cubic KCu₃MnS₄ (space group P4̄3m) by PW91 (remark: doubtful: it includes the strain energy of another functional's geometry) → formation energy -0.46 eV per atom
NaAg3I4 (space group P-43m) by PBEsol → hole mass (harmonic mean over directions) 0.520 m_e, shear modulus (Hill average) 3.79 GPa, Young's modulus (Hill average) 10.83 GPa, elastic constant C11 28.89 GPa, elastic constant C12 23.89 GPa
cubic TiNb₃Li₄ (space group Im3̄m), (111) plane strained biaxially by -3% by MACE-MPA-0 (machine-learned potential) (remark: without LO-TO splitting) → highest zone-center phonon 502 cm⁻¹
vanadium disulfide (VS₂), two-dimensional (2D) nanosheet, biaxial strain ε∥ = +2.4% by r²SCAN (remark: doubtful) → electron affinity 5.70 eV
Sn2S3Se (space group P3m1) by PBE (remark: doubtful: it includes the strain energy of another functional's geometry) → formation energy -0.02 eV per atom
double perovskite Ba2ScNbO6 (space group Fm-3m) by PBE → lattice constant a 8.289 Å, density 5.930 g/cm³, mean distance to the nearest neighbour 2.207 Å; vs observed: a = 8.234 Å (X-ray powder diffraction)
trigonal HfZr₂CN₂ (space group P3m1) by revTPSS → density of states at the Fermi level 0.310 states/eV per atom
wurtzite indium arsenide, (0001) plane strained biaxially by +0.5% by GFN1-xTB (tight binding) → volume 28.3 Å³ per atom; vs observed: unstrained InAs (F-43m): volume 27.79 Å³/atom (diffraction)
Sn5S8Se2 (space group P3m1) by PBE+D3(BJ) → hole mass (harmonic mean over directions) 0.575 m_e
Ta4VN5 (space group P-6m2) by PET-OMat-S (machine-learned potential) (remark: without LO-TO splitting) → highest zone-center phonon 614 cm⁻¹
hexagonal Ni₂Cu₂CdGe (space group P6̄m2) by PET-OMat-S (machine-learned potential) → formation energy 0.02 eV per atom
trigonal CdHgZn₂Se₄ (space group P3m1), lattice fixed to that of CdHgZn₂S₄ by LDA → hole mass (harmonic mean over directions) 0.162 m_e
monoclinic GeTi₃O₈ (space group C2) by HSE06 → calculated smallest direct gap 5.242 eV
rhombohedral K₂TaNbO₆ (space group R3m), (112̄0) plane strained biaxially by -4.5% by PBE0@PBE → calculated smallest direct gap 4.665 eV
tetragonal Hg₂SnSe₂Te (space group I4/mmm) by PBE → density of states within about 0.2 eV of the Fermi level 0.289 states/eV per atom
rhombohedral Zr₂CN (space group R3̄m), (0001) plane strained biaxially by +1% by PW91 → density of states within about 0.2 eV of the Fermi level 0.258 states/eV per atom, mean Fermi velocity 8.019 10⁵ m/s
1T-platinum diselenide, pressurized to 1 GPa by LDA → density of states within about 0.2 eV of the Fermi level 0.253 states/eV per atom
Hf3Ta3Al6C10 (space group P-3m1) by PBEsol → density 8.992 g/cm³, mean distance to the nearest neighbour 2.101 Å, lattice constant a 3.283 Å, lattice constant c 26.91 Å, mean distance from the Ta site to its 6 nearest neighbours 2.291 Å
orthorhombic PbGe₇ (space group Pmm2) by PBE → formation energy 0.09 eV per atom
1T-tin diselenide, +1.5% [11̄00] uniaxial strain by B3PW91 → calculated band gap 1.23 eV; vs observed: SnSe2 (P-3m1): band gap 1.0 eV (n-type)
trigonal germanium nitride (Ge₃N₄) (space group P31c) by PBEsol → bulk modulus 174 GPa; vs observed: bulk modulus 178 GPa (α)
tetragonal Pb₂ZrTaO₆ (space group P4/mmm) by SevenNet-0 (machine-learned potential) (remark: without LO-TO splitting) → highest zone-center phonon 603 cm⁻¹
T′-phase praseodymium cuprate by r²SCAN → density of states within about 0.2 eV of the Fermi level 0.446 states/eV per atom, spin polarisation near the Fermi level 83.28 %, largest spin moment on one atom 1.711 μB; vs observed: ordered moment 0.4 μB (for Cu, neutron scattering)
trigonal Ga₂AlBN₄ (space group P3m1), pressurized to 8 GPa by GW (G₀W₀@PBEsol) → calculated smallest direct gap 4.703 eV